Calculated properties

Within HSE06, a (010) film of SrWO4 (about 12 Å thick (on the ordered crystal's own axes)) is found to have an IP of 7.98 eV. gamma-InSe was studied in HSE06+D3, where its CBM effective mass equals 0.13 mₑ. In experiments on it, the electron mass is 0.081 m_e (layered, along c, cyclotron resonance). Tl2ZrBr6 [C2/m] was studied in r2SCAN, where its CBM effective mass equals 1.59 mₑ. Within mTASK, a neutral Rb monovacancy (V_Rb) in CsRb2Ag3As2 [R-3m, rhombohedral] (supercell of 32 atoms) is found to have a calculated max. energy gap near EF of 2.308 eV and a calculated energy gap between occupied and unoccupied states of 0.000 eV. Within HSE06, the (10-11) surface of AgCu2Sn4 [R-3m] (3.7 Å film) is found to have a calculated energy band gap of 0.00 eV. MnFe3Co2SnSi [P-4m2, tetragonal] was studied in HSE03, where its magnetization M equals 1.59 Bohr magnetons per atom. A neutral Zn antisite on the Pt site (Zn_Pt) in Pt2Cu5Zn [Pbam, orthorhombic] (supercell of 32 atoms) was studied in r2SCAN, where its density of electronic states g(E) within roughly 0.4 eV on either side of the Fermi level equals 0.235 states/eV per atom. In7P5Sb2 [P1, triclinic] was studied in r2SCAN, where its lattice parameter a equals 4.308 Å, its b equals 7.440 Å and its lattice constant c equals 12.92 Å. Within PET-OMat-S (machine-learned potential), the (001) K2HgTe2 surface [C2/m, monoclinic] (t_film = 8.4 Å) is found to have a surface energy γ of 0.06 J m-2. Within HSE06, a Cd atom occupying an Au lattice site (Cd_Au) in Y3Au2Al3 [P31m, trigonal] (1/6 substitution) (remark: doubtful: it includes the strain energy of another functional's geometry) is found to have a substitution energy of 1.42 eV. Within r2SCAN, the (11-20) Nb3MoAl2C2 surface [P3m1, trigonal] (t_film = 4.6 Å) is found to have a density of electronic states g(E) within roughly 0.2 eV on either side of the Fermi level of 0.436 states/eV per atom. Within HSE06, FrK2Au3Bi2 [R-3m, rhombohedral] is found to have a bulk modulus B0 of 17 GPa. Within vdW-DF-C09, a neutral Mo monovacancy (V_Mo) in MoNi3 [P63/mmc, hexagonal] (supercell of 24 atoms) is found to have a density of electronic states g(E) within roughly 0.4 eV on either side of the Fermi level of 0.871 states/eV per atom. Within TASK, the (010) SnGe3Se3Te surface [Cm, monoclinic] (t_film = 10.1 Å) is found to have an IP of 4.86 eV. A W atom occupying a Zr lattice site (W_Zr) in Zr3Mo3N4 [R32, rhombohedral] (1/12 substitution) was studied in HSE03, where its density of electronic states g(E) within roughly 0.4 eV on either side of the Fermi level equals 0.431 states/eV per atom. A Sc atom occupying a W lattice site (Sc_W) in triclinic CuWO4 (1/4 substitution) was studied in HSE06 (remark: not the ground state), where its substitution energy equals 3.28 eV.